First-principles data

crystal, symmetry, case, functional, remark, result, experiment
W2TaSnS8, No. 187, -, rev-vdW-DF2, -, volumetric mass density 6.609 g cm⁻³; nearest-neighbor distance averaged over all atoms 2.476 Å; unit cell dimension a 3.311 Å; unit cell dimension c 24.45 Å; ⟨d⟩ from the Ta site to its 6 NNs 2.474 Å, -
InGaZnO4, No. 160, "biaxial ε∥ = +1.2%, (0001) plane", PET-OMat-S (machine-learned potential), without LO-TO splitting, maximum zone-center phonon frequency (no LO-TO splitting) 599 cm-1, -
MoS2, -, free-standing 2D crystal, GGA-PBE, -, CBM depth below vacuum 4.28 eV, -
VReS4, -, sheet, r²SCAN, -, unit cell dimension a 3.123 Å; cell length b 5.431 Å; nearest-neighbor distance averaged over all atoms 2.346 Å; geometric thickness (center to center of the outermost atoms) 3.034 Å; shortest V–neighbor distance in the first coordination shell 2.338 Å; maximum first-shell V–neighbour separation r_max 2.347 Å, -
B8 MgTe, -, -, PBE0@PBE, -, calculated Eg 2.13 eV, MgTe (phase not stated): band gap = 3.6 eV
ZrH2, Fm-3m, on the lattice of TiH2, GGA-PBE, -, nearest-neighbor distance averaged over all atoms 1.914 Å; ⟨d⟩ from the Zr site to its 8 NNs 1.914 Å, -
CuInO2, No. 99, under an applied pressure of 12 GPa, GGA-PBE, doubtful, ΔV/V -14.38 %, -
WZrS3Se, No. 156, -, GFN1-xTB (tight binding), doubtful: it relaxed to a cell whose proportions differ from the given one's by over 8%; without LO-TO splitting, maximum zone-center phonon frequency (no LO-TO splitting) 379 cm-1, -
RbCuAlN2, No. 115, "biaxial ε∥ = -1%, (001) plane", AM05, -, magnetic moment per atom 0.12 Bohr magnetons per atom, -
niningerite (MgS), -, -, GGA-PBE, -, hole effective mass (harmonic mean over directions) 0.501 m_e, -
ordered InOCl0.5Br0.5, No. 25, -, SevenNet-0+D3(BJ) (machine-learned potential), -, shear modulus (VRH average) 17.09 GPa; E_Hill 42.31 GPa, -
Mg4FeIn, Cmcm, -, GGA-PBE, -, maximum local spin moment 2.350 Bohr magnetons, -
rock-salt TiC, No. 225, under an applied pressure of 9 GPa, MEAM (force field), -, average volume per atom 10.4 Å³ per atom, TiC (Fm-3m) at ambient pressure: volume = 10.13 Å³/atom (diffraction)
Ag5Sb, R32, -, GGA-PBEsol, -, average volume per atom 17.9 Å³ per atom, -
InP, -, -, r²SCAN, -, melting temperature Tm 1341 K, melting point = 1333 K (under its own phosphorus pressure)
FeCo3, Cmmm, +2.25% uniaxial strain along [001], EAM (force field), -, strain energy per atom 1.613 meV per atom; axial stress under uniaxial loading (tensile positive) 1.810 GPa, -
Bi6TeSe5, No. 156, -, PBE+D3(BJ), -, ΔHf -0.31 eV/atom, -
SnPb2CGe2, No. 156, -, rev-vdW-DF2, -, DOS near EF (about ±0.2 eV) 0.398 states/eV per atom, -
MnFe2Co4Ni5, No. 47, +2.4% [001] uniaxial strain, GGA-PBEsol, -, magnetic moment per atom 1.37 Bohr magnetons per atom, -
ordered Ga1.5Al0.5O3, No. 8, +1% [010] uniaxial strain, GFN1-xTB (tight binding), -, average volume per atom 11.2 Å³ per atom, -
MnFeNi6, No. 123, -, SCAN, -, DOS near EF (about ±0.2 eV) 0.420 states/eV per atom; spin polarisation of the electronic states near the Fermi level -32.36 %; maximum local spin moment 3.678 Bohr magnetons, -
Zn2SiO4-II, -, "biaxial ε∥ = +1.5%, (001) plane", PET-OMat-S (machine-learned potential), -, average volume per atom 11.9 Å³ per atom, unstrained Zn2SiO4 (R-3): volume = 12.52 Å³/atom (diffraction)
BiSb3Se6, No. 160, +2.25% [1-100]/[0001] shear strain, PBE+D3(BJ), -, strain energy per atom 1.350 meV per atom; shear stress 0.733 GPa, -
SnI4, No. 215, -, r2SCAN+D3(BJ), -, unit cell dimension a 6.150 Å; volumetric mass density 4.472 g cm⁻³; nearest-neighbor distance averaged over all atoms 2.685 Å, "SnI4 (cubic, Pa-3): density = 4.473 g/cm³ (273 K)"
CsSrF3, Pm-3m, -, GGA-PBEsol, -, ν_VRH 0.287; longitudinal wave speed cL in a polycrystal 4.144 km s⁻¹; transverse acoustic velocity vT in polycrystalline form 2.266 km s⁻¹; θD^el 271.4 K, -
ordered GaP0.5As0.5, No. 8, "biaxial ε∥ = +1.5%, (001) plane", GGA-PBE, -, strain energy per atom 3.899 meV per atom; average of the two in-plane principal stresses (tension taken as positive) 1.958 GPa, -
Ti2TaVSi4, No. 25, "biaxial ε∥ = +1%, (001) plane", vdW-DF-cx, -, DOS near EF (about ±0.2 eV) 0.501 states/eV per atom, -
rock-salt RbBr, -, "biaxial ε∥ = +2%, (001) plane", GGA-PBE, without LO-TO splitting, maximum zone-center phonon frequency (no LO-TO splitting) 82 cm-1, "RbBr (Fm-3m): highest zone-centre phonon = 88 cm⁻¹ (film, far-infrared transmission)"
ordered MoS0.75SeTe0.25, No. 8, +1.6% [010] uniaxial strain, r2SCAN+D3(BJ), -, average volume per atom 20.3 Å³ per atom, -
ZrMoO5, I4mm, -, HSE06@PBE, -, calculated Eg 2.66 eV, -
HfTiSi2O8, Pmmm, -, r²SCAN, -, hole effective mass (harmonic mean over directions) 2.032 m_e, -
NbZr2Mo3N6, No. 156, -, r²SCAN, doubtful, magnetic moment per atom 0.07 Bohr magnetons per atom, -